r2SCAN with independent particles and HSE06's gap, where absorption reaches 1 per μm predicts that CrAsO4 (space group I41md) (gap: HSE06, wavelength: 589, thickness: 500) (remark: by direct transitions alone, 1.08 eV above the indirect gap) has a photon energy at which the absorption coefficient reaches 1 μm⁻¹ of 3.14 eV.
DFT (PBE) gives Co2ZrPb (space group Fm-3m) a magnetic moment per atom of 0.5 Bohr magnetons per atom.
HSE06 hybrid DFT predicts that CsRaI3 (space group Cmcm) has a computed VBM–CBM gap of 4.8 eV.
r2SCAN+U gives PbVF₇ (space group Pm, #6) a total (electronic + ionic) dielectric constant of 20.
r2SCAN meta-GGA predicts that Fe₉Co₁₆Si₇ (space group Fm3̄m, #225) has a magnetic moment per atom of 1.6 Bohr magnetons per atom.
mBJ predicts that ZnIn₂SnN₄ (space group Pm, #6) has a computed TB-mBJ bandgap of 0.13 eV.
r2SCAN+rVV10 predicts that KVAs (space group P4/nmm, #129) (remark: the magnetic order is undecided) has a magnetic moment per atom of 1.0 Bohr magnetons per atom.
When SnO (P4/nmm) is measured, the bulk modulus is 35 GPa (powder, energy-dispersive X-ray diffraction under pressure). r2SCAN+rVV10 gives alpha-SnO (space group P4/nmm) a bulk modulus B of 46 GPa.